yttrium indium oxide in R-3, rhombohedral | DD-RSH-CAM with spin-orbit coupling | computed energy band gap: 5.8 eV [measured: YInO3 (P63cm): band gap = 3.8 eV (powder, diffuse reflectance edge)]